Simulation summary

We ran rigid-ion Morse (force field) on ordered Ba₀.₅Sr₀.₅TiO₃ (Amm2, no. 38) ((001) in-plane biaxial strain of +1.5%) (remark: doubtful) and found that its volume is 13 Å³/atom.
We ran GGA-PBE on Ba₂BiNbO₆ (barium bismuth niobium oxide) (P4/mmm, no. 123) and found that its volume is 16 Å³/atom.
When the Co-Ni-Cu compound CoNi₂Cu₂ (R3m, no. 160) (under 5 GPa) is calculated with PET-OMat-S (machine-learned potential), the volume is 11 Å³/atom.
When SrHfBi2Sb4 (P4/mmm) (at 3 GPa) is calculated with MACE-MPA-0 (machine-learned potential), the volume is 27 Å³/atom.
We ran WC on WReO₆ (tungsten rhenium oxide) (P4/mmm, no. 123) ((110) in-plane biaxial strain of +1.5%) and found that its volume is 14 Å³/atom.
We ran GGA-PBE on BNbC2 (P3m1) and found that its volume is 10 Å³/atom.
When PbHg3Zn2S6 (P3m1) is calculated with GGA-PBE, the volume is 26 Å³/atom.
We ran LDA on Sn₂CGe (R3m, no. 160) ((0001) in-plane biaxial strain of +1.5%) and found that its volume is 22 Å³/atom.
When MoNbN₂ (molybdenum niobium nitride) (P6̄m2, no. 187) is calculated with MACE-MPA-0 (machine-learned potential), the volume is 11 Å³/atom.
We ran PET-OMAD-S (machine-learned potential) on WMo₂N₃ (tungsten molybdenum nitride) (P3̄m1, no. 164) ((0001) in-plane biaxial strain of +3%) and found that its volume is 10 Å³/atom.
When β-tungsten disilicide is calculated with GGA-PBEsol, the volume is 13 Å³/atom. Measurements on WSi2 (I4/mmm) find a volume of 13.48 Å³/atom (diffraction).
When Ag2TaNbO6 (R3) (-2% biaxial strain in the (0001) plane) is calculated with rev-vdW-DF2, the volume is 12 Å³/atom.
When the Au-Zn-In compound Au₂ZnIn (P6̄m2, no. 187) (under 0.5 GPa) is calculated with GGA-PBE, the volume is 21 Å³/atom.
We ran PET-OMAD-S+D3(BJ) (machine-learned potential) on In₂Al₂S₅O (C2, no. 5) (uniaxial strain ∥ [100]: +2%) and found that its volume is 17 Å³/atom.
When SnSi₂Ge₃ (Imm2, no. 44) is calculated with GGA-PBE, the volume is 24 Å³/atom.
We ran GGA-PBE on CsO (cesium peroxide) (Immm, no. 71) (uniaxial strain ∥ [001]: +2%) and found that its volume is 29 Å³/atom. In experiments on unstrained CsO (Immm), the volume is 26.11 Å³/atom (diffraction).
We ran GGA-PBEsol on ordered RbCl₀.₅Br₀.₅ (P4/mmm, no. 123) ((001) in-plane biaxial strain of +3%) and found that its volume is 33 Å³/atom.
We ran GGA-PBE on ordered MgTe₀.₂₅Se₀.₇₅ (R3m, no. 160) ((0001) in-plane biaxial strain of -3%) and found that its volume is 28 Å³/atom.
We ran MACE-MPA-0 (machine-learned potential) on Ru2PtCuAl2 (P-4m2) and found that its volume is 17 Å³/atom.
When the Fe-Co-Cu compound FeCo₂Cu (P4/mmm, no. 123) is calculated with LDA, the volume is 10 Å³/atom.
We ran SevenNet-l3i5 (machine-learned potential) on TiNbO₄ (titanium niobium oxide) (Imm2, no. 44) and found that its volume is 19 Å³/atom.
We ran PET-OMat-S (machine-learned potential) on the Rh-Al compound RhAl₃ (P4/mmm, no. 123) and found that its volume is 15 Å³/atom.
When CuPt-ordered Ga₀.₅Al₀.₅As (R3m, no. 160) is calculated with r²SCAN, the volume is 23 Å³/atom.
When ScHO₂ (Cmc2₁, no. 36) is calculated with r2SCAN+rVV10, the volume is 10 Å³/atom.